Computed values

Measurements on unstrained O2Si (P42/mnm) find an optical gap of 8.75 eV (single crystal, 290 K, optical absorption threshold). Calculations on stishovite (O$_2$Si) (+2.4% uniaxial strain parallel to [110]) with GW (G0W0@PBE) yield a calculated band gap of 7.5 eV.
Calculations on Hf2Zr3SiCN3 [Imm2] with GGA-PBEsol yield a calculated band gap of 0.0 eV.
With r²SCAN, we obtain for AgIn$_2$Ni$_3$ [I4mm, No. 107] a calculated band gap of 0.0 eV.
Measurements on SiC (P63mc) find a band gap of 3.2 eV (2H). With GGA-PBE, we obtain for 2H-SiC [P63mc] (started as wurtzite) a calculated band gap of 2.3 eV.
Measurements on unstrained AlLaO3 (amorphous) find a band gap of 5.6 eV. With GGA-PBE, we obtain for cubic AlLaO$_3$ (under biaxial strain of +2% in the (111) plane) a calculated band gap of 3.4 eV.
Calculations on Te$_2$TiZr$_6$ [P-62m, No. 189] with HSE yield a calculated band gap of 0.0 eV.
Calculations on Pb$_2$SSe$_2$Sn$_2$Te [P4/mmm, No. 123] with PBEsol0 (remark: doubtful: the k-points may have missed a band edge, or a crossing of bands) yield a calculated band gap of 0.9 eV.
With HSE06@PBE, we obtain for GeO$_5$W [I4mm, No. 107] a calculated band gap of 3.6 eV.
Calculations on GeGa2Te4 [R3m] (-0.8% biaxial strain in the (0001) plane) with LDA yield a calculated band gap of 0.0 eV.
With GGA-PBE, we obtain for a 2D form of MoSe$_4$W a calculated band gap of 1.6 eV.
Calculations on AlBiO$_6$Sc$_2$ [R3, No. 146] (25% unlike-species pairs, R3 ordering) with GGA-PBEsol yield a calculated band gap of 2.7 eV.
With LDA, we obtain for Bi$_2$GaIn [R3m, No. 160] (+1.6% equibiaxial strain in (0001), other strain components zero) a calculated band gap of 0.0 eV.
Calculations on C$_2$GeSn$_3$ [P3m1, No. 156] (pressurized to 4 GPa) with GGA-PBEsol yield a calculated band gap of 0.0 eV.
As measured, Ba0.5Sr0.5TiO3 (alloy, Pm-3m) has an optical gap of 3.2 eV (film, spin-coated at 8000 rpm on Si, annealed at 850 C, Tauc plot from reflectance). With GGA-PBEsol, we obtain for BaO$_6$SrTi$_2$ [I4mm, No. 107] a calculated band gap of 1.8 eV.
With MS2, we obtain for Al$_5$GaN$_6$ [P4/mmm, No. 123] a calculated band gap of 3.1 eV.
Calculations on AsBGaSb [Pmm2, No. 25] (+3% uniaxial strain parallel to [100]) with GGA-PBE yield a calculated band gap of 0.0 eV.
With LAK, we obtain for Hf3ZrO8 [P-42m] a calculated band gap of 5.1 eV.
Calculations on AlGa$_2$P$_3$ [I-4m2, No. 119] (under biaxial strain of +2% in the (110) plane) with HSE06@PBE yield a calculated band gap of 2.0 eV.
Calculations on Cl$_2$Mn [C2/m, No. 12] (under biaxial strain of -3% in the (001) plane) with LDA yield a calculated band gap of 1.4 eV.
Calculations on GeHfO$_4$ [R-3m, No. 166] (lattice fixed to that of HfZrO$_4$) with HSE yield a calculated band gap of 2.0 eV.
As measured, MgO3Sn (phase not stated) has an optical gap of 3.38 eV (film, direct allowed, spray-deposited from 1:1 Mg:Sn solution, annealed at 500 C, Tauc plot). With HSE06@PBE, we obtain for MgO$_3$Sn [P4mm, No. 99] a calculated band gap of 2.8 eV.
Calculations on CN$_4$Ta$_2$V$_3$ [P3m1, No. 156] (under biaxial strain of +2.4% in the (10-10) plane) with GGA-PBEsol yield a calculated band gap of 0.0 eV.
Calculations on Cd4SeS3 [Pm-3m] with GGA-PBE yield a calculated band gap of 0.0 eV.
Calculations on perovskite GdO$_3$Sc (+3% equibiaxial strain in (001), other strain components zero) with LAK yield a calculated band gap of 4.7 eV.